Computed values

rVV10 predicts that PtPbS3Te in P3m1, No. 156 has a DOS near E_F (about ±0.2 eV) of 0.409 states/eV per atom, a G_H of 11.40 GPa, a Young's modulus (Voigt–Reuss–Hill average) of 31.32 GPa, an elastic constant C11 of 93.79 GPa, an elastic constant C12 of 46.50 GPa and an elastic constant C13 of 21.29 GPa. r²SCAN gives Pb2ZnCdAs4 in I-4, No. 82 (keeping the CdZnPb2Sb4 lattice) a lowest optical-branch frequency at the BZ center (negative for an imaginary mode) of 51.02 cm⁻¹. r2SCAN+D3(BJ) predicts that ordered GaSe0.5S0.5 in R3m, No. 160 (uniaxial strain ε = +0.5% along [1-100]) has a lowest optical-branch frequency at the BZ center (negative for an imaginary mode) of 20.18 cm⁻¹. PBEsol+D3(BJ) gives MgAg2SiO4 in C2/m, No. 12 a computed band gap of 1.1 eV. HSE06 predicts that BSi2P in I-42d, No. 122 (under 4 GPa pressure) has a computed band gap of 1.0 eV. PET-OMAD-S+D3(BJ) (machine-learned potential) gives GaAl2P2As in Imm2 an average volume per atom of 21 Å³/atom. GGA-PBEsol predicts that AuAgS2 in C2/m, No. 12 has a DOS near E_F (about ±0.2 eV) of 0.137 states/eV per atom. PET-OMat-S (machine-learned potential) gives SnAg2LaGe in I4mm, No. 107 a ΔH_f of -0.5 eV atom⁻¹. MS1 predicts that CoFeO3 in R3c (remark: doubtful: it includes the strain energy of another functional's geometry) has a ΔH_f of -1.4 eV atom⁻¹. PET-OMAD-S (machine-learned potential) predicts that kesterite SnZnCu2Se4 in I-4, No. 82 has an average volume per atom of 23 Å³/atom. Experiment gives SnZnCu2Se4 (I-42m) a volume of 22.93 Å³/atom (diffraction). GW (G0W0 from r2SCAN) gives NaLi3HfS4 in P-43m a computed band gap of 5.6 eV. GGA-PBEsol predicts that Zn2HgMgTe4 in I-42m, No. 121 has an average volume per atom of 31 Å³/atom. PET-OMat-S (machine-learned potential) predicts that ordered Hf0.5Ti1.5C in Pm, No. 6 has an average volume per atom of 14 Å³/atom. r²SCAN predicts that Cu2YSi2 in I4/mmm, No. 139 has a DOS near E_F (about ±0.2 eV) of 0.220 states/eV per atom, a G_H of 79.39 GPa, a Young's modulus (Voigt–Reuss–Hill average) of 196.5 GPa, an elastic constant C11 of 225.2 GPa, an elastic constant C12 of 53.82 GPa and an elastic constant C13 of 87.29 GPa. PBEsol+DMFT predicts that PdCl3F in Cm, No. 8 has a largest paramagnetic-state d-shell local moment at long times of 0.049 μ_B and a maximum equal-time d-shell moment of 1.099 μ_B. GW (G0W0 from r2SCAN) gives RbIrS2 in R-3m a computed band gap of 2.1 eV. HSE06 predicts that ZnInScMg in Pmmm, No. 47 has a DOS near E_F (about ±0.2 eV) of 0.357 states/eV per atom and a mean Fermi velocity ⟨v_F⟩ of 8.145 10⁵ m/s. r²SCAN predicts that InSc2YN4 in I4/mmm, No. 139 (uniaxial strain ε = -1% along [110]) has an average volume per atom of 13 Å³/atom. HSE06 gives AgCu in Pmmn, No. 59 an aggregate shear-wave velocity V_S of 1.700 km s⁻¹ and a Debye temperature from elastic constants of 231.2 K. BLYP predicts that PbGaIO6 in P312, No. 149 has a static ε_r of 19. r²SCAN gives MgCrO4 in I41/amd a directional harmonic mean hole mass ⟨1/m_h*⟩⁻¹ of 3.347 m_0. HSE06 gives Rb3P in P63/mmc a computed band gap of 0.4 eV. r²SCAN predicts that ZnNb4C2S in P-6m2, No. 187 has an average volume per atom of 14 Å³/atom. HSE06 predicts that CsLaTeSe in R3m has a computed E_g^dir of 2.913 eV. HSE06 gives Mg3BN3 in P6_3/m, No. 176 a computed E_g^dir of 3.774 eV and a directional harmonic mean hole mass ⟨1/m_h*⟩⁻¹ of 1.717 m_0. HSE06 predicts that Al3InN2Sb2 in R3m, No. 160 has a ΔH_f of -0.1 eV atom⁻¹. HSE06 gives CuCsTe in P-6m2, No. 187 a computed E_g^dir of 1.577 eV. WC gives AlV5 in Cmmm, No. 65 a DOS near E_F (about ±0.2 eV) of 1.009 states/eV per atom. r2SCAN+SOC gives Ta3Ru in Fm-3m an average volume per atom of 17 Å³/atom. r2SCAN+rVV10 predicts that FeAl in Imma (+2% biaxial strain in the (001) plane) has a total magnetic moment per atom of 1.1 μB per atom. r²SCAN gives GeSi11 in Pmm2 a unit-cell parameter a of 3.860 Å, a lattice constant b of 11.59 Å, a lattice constant c of 5.451 Å, a crystal density of 2.600 g/cm³ and an average nearest-neighbour interatomic distance of 2.357 Å. GGA-PBEsol gives GeSSe in I2_12_12_1, No. 24 an electron effective mass of 0.50 m_0.